Computed values

Substitutional N on the O site (next to 3 Al and 1 Mg) in ordered Mg0.5Zn0.5Al2O4 (#216) (3.12% N-doped) was studied in GGA-PBEsol, where its a equals 8.115 Å, its mean distance between the dopant and its 4 nearest neighbours equals 1.948 Å and its atomic volume change ΔΩ/Ω0 equals 0.506 %.

A neutral missing O atom (site 3 of 4) in ordered Ge0.25Si0.75O2 (#5) (24-atom supercell) was studied in GGA-PBEsol, where its average outward displacement of the defect's nearest neighbors equals -0.299 Å and its max. displacement of host atoms equals 0.810 Å.

The (11-20) surface of PbSbAsO6 (P312) (7.8 Å film) was studied in HSE06@PBE, where its computed minimum vertical band gap equals 4.046 eV.

Within LDA, ordered Hf0.25Ti0.75N (#221) is found to have a bulk modulus B of 309 GPa.

A (100)-oriented surface of NiSi (nickel silicide) (#59) (thickness t = 5.9 Å) was studied in PET-OMat-S (machine-learned potential), where its specific surface energy equals 1.62 J/m².

Within optB88-vdW, a 2D slab of PtSSe (#11) (2-layer slab) is found to have a computed energy gap of 0.70 eV.

A (11-20)-oriented surface of CuPt-ordered GaAs0.5Sb0.5 (thickness t = 8.5 Å) was studied in GGA-PBE, where its E_vac − E_CBM equals 3.96 eV.

A (100)-oriented surface of PbFCl-type ZrOS (thickness t = 10.7 Å) was studied in r²SCAN+D3(BJ)-ATM, where its valence band maximum below the vacuum level equals 6.16 eV.

Hf2AsO2Cl (#4) was studied in GGA-PBE, where its effective mass of electrons equals 0.94 m_0.

A neutral missing Fe atom in Fe4Co3Pd intermetallic (#229) (32-atom supercell) was studied in GGA-PBEsol, where its average outward displacement of the defect's nearest neighbors equals -0.062 Å and its max. displacement of host atoms equals 0.317 Å.

Within GGA-PBEsol, the (010) surface of BaNCSCl (P21/m) (9.1 Å film) is found to have a mean NN distance of 1.951 Å, a separation of the film's two opposite outermost atomic planes of 7.571 Å and a smallest interatomic separation of 1.184 Å.

Within PET-OMat-S (machine-learned potential), ordered NaSbSe1.75S0.25 (#160) is found to have a ΔEf of -0.63 eV atom⁻¹.

Within GGA-PBE, Ge3C (#156) is found to have a ΔEf of 0.60 eV atom⁻¹.

A 2D slab of BiSbTe3 (#11) (2-layer slab) was studied in CHGNet 0.3.0+D3(BJ) (machine-learned potential), where its cleavage energy Ecl equals 0.37 J/m².

Within GGA-PBEsol, MnP-type WP is found to have a density of electronic states g(E) within roughly 0.2 eV on either side of the Fermi level of 0.393 states/eV per atom.

InN (indium nitride) was studied in PBE+D3, where its computed widest gap in the density of states around EF equals 0.203 eV and its computed highest occupied to lowest unoccupied eigenvalue gap equals 0.000 eV. In experiments on it, the band gap is 0.71 eV (10 K).

Within GGA-PBEsol, PdPtAs4 (palladium platinum arsenide) (#2) is found to have a cell volume per atom of 19.5 Å3/atom.

Ge3Si3N8 (R-3m) was studied in GGA-PBEsol, where its shear modulus (VRH average) equals 205.1 GPa, its isotropic Young's modulus in the Voigt–Reuss–Hill (VRH) scheme equals 490.0 GPa, its elastic stiffness constant C11 equals 583.9 GPa and its elastic stiffness constant C12 equals 129.2 GPa.

Within GGA-PBEsol, substitutional F on the O site (2-fold site) in Au2O3 (gold oxide) (#43) (sublattice concentration 1/18) is found to have an a of 10.47 Å, a unit-cell parameter b of 12.85 Å, a lattice parameter c of 3.945 Å, a mean distance between the dopant and its 2 nearest neighbours of 2.108 Å and an atomic volume change ΔΩ/Ω0 of 0.805 %.

A (001)-oriented surface of RuFe2 intermetallic (#69) (thickness t = 12.4 Å) was studied in GGA-PBE, where its mean NN distance equals 2.499 Å, its separation of the film's two opposite outermost atomic planes equals 10.40 Å and its smallest interatomic separation equals 2.433 Å.

Within r²SCAN, Li2SnN2 (lithium tin nitride) (#164) is found to have a cell volume per atom of 10.0 Å3/atom.

Within r²SCAN, KAgO2 (Cmcm) is found to have an a of 4.146 Å, a unit-cell parameter b of 12.15 Å and a lattice parameter c of 5.920 Å.

Within PET-MAD-S 1.6 (machine-learned potential), a neutral Ti antisite on the Ta site (site 2 of 2) in Ta3TiC4 (tantalum titanium carbide) (#65) (32-atom supercell, referenced to the pure elements) is found to have a defect formation energy of -0.89 eV.

A (110)-oriented surface of B2 MgAu (thickness t = 6.9 Å) was studied in GGA-PBEsol, where its work function Φ equals 4.09 eV.